DFT results

GGA-PBE run on In3P2As (I-4m2), (100) surface, 4.3 Å film finished: ionization energy = 5.23 eV
r²SCAN run on Si2CGe (P3m1), (11-20) surface, 8.7 Å film finished: electron affinity = 4.42 eV
GGA-PBEsol run on WSSe, sheet finished: lattice constant a = 3.208 Å, lattice constant b = 5.548 Å, height between the outermost atoms = 3.381 Å
PBE+D3(BJ) run on Sb2AsClBr2 (No. 31), atomically thin sheet, 1-layer slab (remark: doubtful: the cell's symmetry or starting geometry may have kept it from a lower structure) finished: ionization energy = 4.73 eV
SevenNet-0 (machine-learned potential) run on GaIn4As5 (No. 44) finished: shear modulus (Hill average) = 18.50 GPa, Young's modulus (Hill average) = 48.60 GPa, Poisson's ratio (Hill average) = 0.313, Vickers hardness (empirical estimate) = 2.794 GPa, longitudinal speed of sound in a polycrystal = 3.591 km/s, transverse speed of sound in a polycrystal = 1.872 km/s
GGA-PBEsol run on Cd3ZnMgO5 (No. 8) finished: formation energy = -1.41 eV/atom
GGA-PBE run on (0001)-oriented 4H-Ge surface, slab thickness 13.2 Å, H-passivated finished: surface energy relative to the bulk and H2 molecules = 0.286 J/m²
r²SCAN+D3(BJ)-ATM run on Li2ClF (No. 123) (remark: doubtful: the cell and its end members may not have kept one structure) finished: energy of mixing from LiF and LiCl in the Fm-3m structure = 197.1 meV/atom
HSE06@PBE run on HgMgI4 (No. 11), atomically thin sheet, 1-layer slab finished: computed band gap = 2.93 eV
r²SCAN run on SnGe2CSi8 (No. 1) finished: volume = 19.5 Å³/atom
SevenNet-0 (machine-learned potential) run on (11-20)-oriented Al3Cu surface (No. 166), 7.1 Å slab finished: surface energy = 0.83 J/m2
HSE06@PBE run on (100)-oriented Al2GaP3 surface (No. 119), 5.8 Å slab finished: electron affinity = 4.87 eV
GGA-PBE run on Si4GeC3 (No. 215), indium at the silicon position (InSi), 1-in-16 replacement finished: density of states within about 0.4 eV of the Fermi level = 0.169 states/eV per atom
r²SCAN run on Ta4NbHfSi12 (No. 23) finished: density = 8.375 g/cm³, mean distance to the nearest neighbour = 2.574 Å, lattice constant a = 4.812 Å, lattice constant b = 8.315 Å, lattice constant c = 13.21 Å, mean distance from Hf to its 10 nearest neighbours = 2.729 Å
GGA-PBE run on Cs2PtC2 (P-3m1) finished: lattice constant a = 5.744 Å, lattice constant c = 5.256 Å, density = 5.362 g/cm³, mean distance to the nearest neighbour = 2.253 Å, mean distance from Cs to its 15 nearest neighbours = 3.847 Å; vs measured: a = 5.63, c = 5.229 Å (diffraction)
GGA-PBE run on (010)-oriented Nb3Hf2 surface (No. 69), 7.4 Å slab finished: surface energy = 1.72 J/m2
r²SCAN run on GaAl2AsSb2 (Cm), neutral Ga-on-Sb antisite, 30-atom cell finished: mean outward shift of the defect site's first shell of neighbours = -0.142 Å, largest shift of a host atom = 0.244 Å
r²SCAN run on V2Cl3Br3, sheet (remark: doubtful: the cell's symmetry or starting geometry may have kept it from a lower structure) finished: lattice constant a = 6.383 Å
HSE06+D3(BJ) run on B6P (No. 166), carbon at the phosphorus position (CP), 1-in-4 replacement finished: computed widest gap near the Fermi level = 3.213 eV, computed gap between filled and empty levels = 0.000 eV; vs measured: undoped B6P (R-3m): band gap = 3.35 eV
GGA-PBE run on Al4CuPt (No. 97), indium at the aluminum position (InAl), 1-in-16 replacement finished: density of states within about 0.4 eV of the Fermi level = 0.374 states/eV per atom
MACE-MPA-0 (machine-learned potential) run on Ge2BiSbTe5 (No. 8) finished: volume = 33.2 Å³/atom
r²SCAN run on SnGe4Si (P3m1), (11-20) surface, 8.2 Å film, hydrogen-capped finished: electron affinity = 3.39 eV
r²SCAN run on B2 ScMg finished: lattice constant a = 3.598 Å, density = 2.469 g/cm³, mean distance to the nearest neighbour = 3.116 Å, shortest distance between two atoms = 3.116 Å; vs measured: a = 3.594 Å (CsCl type, in two-phase alloy with 31.7 at.% Sc)
HSE06@PBE run on Si2N2O, (010) thin film, thickness ~8 Å, Sb replacing the outermost N atoms finished: electron affinity = 2.36 eV